First-principles data

Q: What does DFT-HSE06 give for PbZrO3 (Amm2)?
A: The theoretical smallest direct gap is 3.985 eV.

Q: What does revPBE give for BST 50/50 (Pm) (+1.5% uniaxial strain along [100])?
A: The theoretical smallest direct gap is 2.525 eV.
As measured, BaSrTi2O6 (alloy, Pm-3m) has a smallest direct gap of 3.96 eV (film, optical transmittance).

Task: estimate the LAK result for GeSc2SeTe3 (Imm2) (+1.6% uniaxial strain along [010]).
Answer: theoretical smallest direct gap 0.739 eV

Task: estimate the GLLB-SC result for matlockite (PbFCl) (P4/nmm) (at 4 GPa).
Answer: theoretical smallest direct gap 5.826 eV
In the lab, PbFCl (P4/nmm) at ambient pressure shows a band gap of 5.2 eV (single crystal, reflection spectroscopy).